{"formula": "O3 Sn1 Sr1", "sg": "Imma, no. 74", "case": "+0.75% [010]/[100] shear strain", "xc": "DFT (PBEsol)", "remark": "without LO-TO splitting", "ω_max(Γ) [cm⁻¹]": 729}
{"formula": "ScZr2MgN", "sg": "P4/mmm", "case": "on the lattice of ScZr2ZnN", "xc": "hybrid DFT (HSE06)", "remark": "without LO-TO splitting", "ω_max(Γ) [cm⁻¹]": 591}
{"formula": "Ce1 Fe1 Ge3", "sg": "I4mm, no. 107", "xc": "hybrid DFT (HSE06)", "remark": "without LO-TO splitting", "ω_max(Γ) [cm⁻¹]": 340}
{"formula": "Lu2 Pd2 Si1", "sg": "Immm, no. 71", "xc": "PET-OMAD-S (machine-learned potential)", "remark": "without LO-TO splitting", "ω_max(Γ) [cm⁻¹]": 325}
{"formula": "Al1 Cu1 Ni1 Ti1", "sg": "F-43m, no. 216", "case": "ε_biax = +1% in the (001) plane, all other strains zero", "xc": "DFT (r2SCAN)", "remark": "without LO-TO splitting", "ω_max(Γ) [cm⁻¹]": 310}
{"formula": "MgAgZn2", "sg": "I4/mmm", "xc": "PET-MAD-S 1.6 (machine-learned potential)", "remark": "without LO-TO splitting", "ω_max(Γ) [cm⁻¹]": 253}
{"formula": "Bi2 Cd1 K2 Rb2", "sg": "R-3m, no. 166", "xc": "DFT (PBEsol)", "remark": "without LO-TO splitting", "ω_max(Γ) [cm⁻¹]": 191}
{"formula": "Hf2 N3 Y1", "sg": "P-3m1, no. 164", "xc": "hybrid DFT (HSE06)", "remark": "without LO-TO splitting", "ω_max(Γ) [cm⁻¹]": 532}
{"formula": "Fe2 Ge1 Mn1", "sg": "Fm-3m, no. 225", "xc": "DFT (PBEsol)", "remark": "without LO-TO splitting", "ω_max(Γ) [cm⁻¹]": 275}
{"formula": "C1 Hf1 O1 Zr1", "sg": "P4/mmm, no. 123", "xc": "DFT (r2SCAN)", "remark": "without LO-TO splitting", "ω_max(Γ) [cm⁻¹]": 543}
{"formula": "Ge1 O8 Sn1 Zn4", "sg": "F-43m, no. 216", "xc": "PET-MAD-S 1.6 (machine-learned potential)", "remark": "without LO-TO splitting", "ω_max(Γ) [cm⁻¹]": 744}
{"formula": "InN", "sg": "F-43m", "case": "at 2.5 GPa", "xc": "AM05", "remark": "without LO-TO splitting", "ω_max(Γ) [cm⁻¹]": 462, "experiment": "InN (F-43m): highest zone-centre phonon = 457 cm⁻¹ (film, Raman scattering)"}
{"formula": "Br1 Cs3 F2", "sg": "P-3m1, no. 164", "case": "constrained to the Cs3F2Cl lattice", "xc": "DFT (r2SCAN)", "remark": "without LO-TO splitting", "ω_max(Γ) [cm⁻¹]": 208}
{"formula": "Cs2 O4 Te1", "sg": "I4/mmm, no. 139", "xc": "hybrid DFT (HSE06)", "remark": "without LO-TO splitting", "ω_max(Γ) [cm⁻¹]": 764}
{"formula": "HfZr3Ta4N4", "sg": "I4mm", "xc": "MACE-MPA-0 (machine-learned potential)", "remark": "without LO-TO splitting", "ω_max(Γ) [cm⁻¹]": 520}
{"formula": "Mo2 N2 Ti1 V1", "sg": "Imm2, no. 44", "xc": "DFT (PBEsol)", "remark": "without LO-TO splitting", "ω_max(Γ) [cm⁻¹]": 668}
{"formula": "Ag1 As1 Au2 S4", "sg": "I-42m, no. 121", "xc": "PET-OMAD-S (machine-learned potential)", "remark": "without LO-TO splitting", "ω_max(Γ) [cm⁻¹]": 305}
{"formula": "Cs1 Te4 Tl1 Y2", "sg": "P-6m2, no. 187", "xc": "DFT (LDA)", "remark": "without LO-TO splitting", "ω_max(Γ) [cm⁻¹]": 196}
{"formula": "ordered Mg0.5Hg0.5S", "sg": "Pmn21, no. 31", "xc": "DFT (PBEsol)", "remark": "without LO-TO splitting", "ω_max(Γ) [cm⁻¹]": 343}
{"formula": "ordered Ge0.6Si0.4", "sg": "R-3m, no. 166", "case": "biaxially strained by +4.5% in the (0001) plane", "xc": "DFT (PBEsol)", "remark": "without LO-TO splitting", "ω_max(Γ) [cm⁻¹]": 418}
{"formula": "ordered Cs0.75Rb1.25Se", "sg": "Pm, no. 6", "case": "constrained to the Cs3Rb5Te4 lattice", "xc": "DFT (r2SCAN)", "remark": "without LO-TO splitting", "ω_max(Γ) [cm⁻¹]": 102}
{"formula": "Au2 Mg1 Se2 Si1 Te2", "sg": "C2, no. 5", "xc": "DFT (PBEsol)", "remark": "without LO-TO splitting", "ω_max(Γ) [cm⁻¹]": 390}
{"formula": "Al1 As1 Ga3 P3", "sg": "Pm, no. 6", "xc": "DFT (PBEsol)", "remark": "without LO-TO splitting", "ω_max(Γ) [cm⁻¹]": 435}
{"formula": "tolovkite (IrSbS)", "xc": "PET-OMAD-S (machine-learned potential)", "remark": "without LO-TO splitting", "ω_max(Γ) [cm⁻¹]": 356}